DFT results

the study of a defect (r²SCAN, against HSE06's band edges) gives the H interstitial in Ag$_2$ZnSiSe$_4$ in I-4 a defect's formation energy in mid-gap, under the growth that favours it of 1.59 eV.
r²SCAN+rVV10 predicts that a half-Heusler ZrRuTe(100) slab has a surface energy of 1.89 J/m2.
r²SCAN gives NaGa$_2$HfSiN$_5$ in Pm a bulk modulus of 154 GPa.
r²SCANh, of the electrons alone, at long wavelengths gives Y$_2$MgZrO$_6$ in P2$_1$/c a refractive index of 1.983 and a birefringence of 0.054.
r²SCAN gives LaCu$_3$Al$_2$Ta$_2$O$_{12}$ in Pn-3 a bulk modulus of 221 GPa.
RPBE predicts that a TaRh$_6$In$_5$(100) slab in Cmmm has an adsorption energy of H by RPBE of -0.43 eV, an adsorption energy of S by RPBE of -2.07 eV and an adsorption energy of H less that of S by RPBE of 1.65 eV.
r²SCAN predicts that BeIn2SiS4 in P2/c has a density of 3.44 g/cm³, an energy above competing phases of 130 meV/atom and a cohesive energy of 3.81 eV/atom.
r²SCAN gives Cu$_2$CdSiS$_4$ in Pc a net magnetic moment of 0.00 μB/atom.
optB88-vdW gives MoTc$_7$As$_{15}$Te in Pm a net magnetic moment of 0.00 μB/atom.
r²SCAN predicts that CsSc$_2$ThTe$_2$ in Amm2 has a formation energy of -0.91 eV/atom.
r²SCAN gives Mg2PtO4 in P4122 a volume of 11.1 Å³/atom.
a learned potential, on a structure that the potential relaxed and DFT didn't gives Sc$_2$Zr$_2$C$_2$NH$_2$ in R-3m a volume by a learned potential, on a structure that it relaxed and DFT didn't of 11.24 Å³ per atom, a formation energy by a learned potential, on a structure that it relaxed and DFT didn't of -1.104 eV per atom and an energy above rivals by a learned potential, on a structure that it relaxed and DFT didn't of 65 meV per atom.
GGA-PBEsol predicts that a Sc$_2$Hf$_2$TaSi$_3$(111) slab in Cmcm has a work function of 3.30 eV.
HSE06 predicts that ordered SnSe$_{0.5}$S$_{0.5}$ in Cm has a calculated least direct gap of 1.10 eV and a calculated band gap with spin-orbit coupling of 0.92 eV.
r²SCAN predicts that the (112) surface of CrCoB in Pnma has a surface energy of 2.84 J/m2.
r²SCAN predicts that Mn$_3$Pd$_6$Bi in P2$_1$/m has a net magnetic moment of 0.00 μB/atom.
r²SCANh predicts that Ca$_{15}$Ge$_8$SiO$_{32}$ in P1 has a density of 3.56 g/cm³ and an energy above competing phases of 32 meV/atom.
r²SCAN predicts that GeSi$_2$O$_6$ in C2 has a shear modulus of 38 GPa and a Young's modulus of 88 GPa.
HSE06+D3 gives Bi$_3$Al$_3$W$_2$Se$_{13}$ in P312 (nonmagnetic calculation) a calculated least direct gap of 1.24 eV and a density of 6.81 g/cm³.
HSE06 with spin-orbit coupling where it matters, at 300 K gives Zn$_5$BeGa$_2$Al$_{10}$O$_{24}$ in C2 (carriers: electrons) a density-of-states mass of the electrons in HSE06 of 0.38 mₑ.
r²SCAN+U gives AcCoO$_3$ in Imma a net magnetic moment of 0.40 μB/atom.
an estimate of Ce³⁺'s light (r²SCAN+U ΔSCF and a learned potential's force constants, scaled to measurement) predicts that BaInI3 in Pnma has an estimated energy of Ce³⁺'s 5d-4f emission of 3.01 eV.
r²SCAN gives Hf$_3$FeSi$_3$ in Cmcm a shear modulus of 101 GPa and a Young's modulus of 250 GPa.
r²SCAN+U predicts that Ni$_{37}$Os$_2$O$_{40}$ in P-1 has a volume of 9.3 Å³/atom.